Calculated properties

compound; symmetry; case; method; remark; result; measured
MnP(1 0 0) surface; Pnma; 5.2 Å slab; DFT (PBEsol); -; "avg. NN distance rNN 2.279 Å; z_max − z_min of the slab's atomic positions 4.464 Å; minimum distance between any two atoms 2.266 Å"; -
Hf4Zr3ScSi4Ge4; Cm; -; DFT-LDA; doubtful: it includes the strain energy of another functional's geometry; formation enthalpy -0.9 eV/atom; -
ordered Sn0.5Ge0.5O2(0 1 0) surface; Cmmm; 6.6 Å slab; PBE0@PBE; -; IP 9.5 eV; -
MgAl2; P-3m1; -; DFT (PBEsol); -; electronic density of states near the Fermi level (within about 0.2 eV) 0.414 states/eV per atom; -
AgCuIn4; I422; neutral copper-on-indium antisite (CuIn), 24-site supercell, all Δμ = 0 relative to the elemental phases; DFT (PBEsol); -; E_f 0.8 eV; -
ordered Hf0.5Zr0.5TiN; Cmmm; -; PET-OMat-S (machine-learned potential); -; formation enthalpy -1.3 eV/atom; -
BiCuSeO; P4/nmm; (100) surface, 7.8 Å film; r2SCAN meta-GGA; -; IP 4.3 eV; -
Ba5Si3; P4/ncc; neutral Si vacancy (next to 1 Si), 32-atom cell, Si-rich; r2SCAN meta-GGA; -; E_f 1.7 eV; -
ordered In0.4Ga0.2Al0.4As; R3m; -; DFT (PBEsol); -; "arithmetic mean of the Voigt and Reuss shear moduli 33.46 GPa; aggregate Young's modulus Y (VRH) 85.44 GPa; elastic tensor component C11 114.2 GPa; elastic tensor component C12 41.07 GPa; elastic tensor component C13 34.89 GPa"; -
Ni2P2As3F3; Cm; -; DFT-LDA; doubtful; electronic density of states near the Fermi level (within about 0.2 eV) 0.254 states/eV per atom; -
La; -; (0001)-oriented film, thickness ≈ 12 Å; DFT (PBEsol); -; electronic density of states near the Fermi level (within about 0.2 eV) 1.929 states/eV per atom; -
MgBeO2(11-20) surface; P3m1; 4.5 Å slab; DFT (PBE); -; electron affinity 2.1 eV; -
Si4Ge3C; P-43m; neutral missing carbon atom (VC), 32-site supercell; DFT-LDA; -; electronic density of states near the Fermi level (within about 0.4 eV) 0.224 states/eV per atom; -
Tl2SeS; Ima2; -; r2SCAN meta-GGA; -; "harmonic mean of the directional hole effective masses 0.517 m0; alloy formation enthalpy from the I4/mcm parent compounds TlSe and TlS 4.081 meV atom⁻¹"; -
NiIr; P4/mmm; -; SevenNet-l3i5 (machine-learned potential); -; atomic volume 13 Å3/atom; -
GaB2N2As(0 1 0) surface; Cm; 9.1 Å slab; DFT-LDA; doubtful: the cells may differ in a second way, such as a distortion that only some of them made, so their differences needn't come from the stated change; electron affinity 4.2 eV; -
InLiO; P4/mmm; (110) surface, 10.7 Å film; MACE-MPA-0 (machine-learned potential); -; surface energy γ 0.6 J/m²; -
Y2GaSn2As(0 1 0) surface; Amm2; 8.8 Å slab; MACE-MPA-0 (machine-learned potential); -; surface energy γ 0.8 J/m²; -
ordered Mg0.5Zn0.5O(11-20) surface; R3m; 4.9 Å slab; HSE06@PBE; -; calculated min. direct gap 3.916 eV; Mg0.5Zn0.5O (alloy, P63mc): band gap = 4.5 eV (film)
ilmenite-type ZnTiO3; R-3; (0001) surface, 9.2 Å film; DFT (PBEsol); -; IP 6.5 eV; -
LiCl; P63mc; (11-20) surface, 7.9 Å film; DFT (PBE); -; electron affinity 1.7 eV; -
ordered NaBr0.25Cl0.75; Pm-3m; -; DFT (PBE); -; atomic volume 24 Å3/atom; -
MgPb3O4; I4mm; -; HSE06@PBE; -; calculated min. direct gap 3.266 eV; -
PtNi2(0 0 1) surface; P2/m; 12.5 Å slab; vdW-DF-cx; -; net magnetization 0.6 μ_B/atom; -
ordered Ge0.5Si0.5C(11-20) surface; R3m; 7.9 Å slab; PET-OMAD-S (machine-learned potential); -; surface energy γ 2.1 J/m²; -
alpha-SnO; -; ultrathin sheet, 2-layer; revPBE+D3(BJ); -; electron affinity 3.4 eV; SnO (P4/nmm): electron affinity = 3.8 eV (printed film about 4 nm thick, UPS)
InN(11-20) surface; -; 5.3 Å slab; DFT (PBEsol); -; electron affinity 4.9 eV; InN (P63mc): electron affinity = 5.8 eV (approximate value)
oP10-FeB4(0 1 0) surface; -; 7.9 Å slab; DFT (PBE); doubtful; electronic density of states near the Fermi level (within about 0.2 eV) 0.363 states/eV per atom; -
ordered GaP0.5Sb0.5(1 0 0) surface; Pmn2_1; 8.3 Å slab; DFT (PBEsol); -; IP 5.1 eV; -
Cu3AgI4; P-43m; zinc at the silver position (ZnAg), 1 in every 4 substituted; DFT (PBEsol); -; energy of substitution 1.0 eV; -
ordered BaHf0.5Zr0.5O3; P4/mmm; -; PBE0@PBE; -; "calculated largest energy gap near the Fermi level 5.900 eV; calculated energy gap between occupied and unoccupied states 5.900 eV"; -
ordered Hf0.5Ti0.5VO4; Pm; -; LAK; -; "electronic density of states near the Fermi level (within about 0.4 eV) 0.105 states/eV per atom; near-EF spin polarization 99.66 %; maximum site-projected spin moment 1.062 μ_B"; -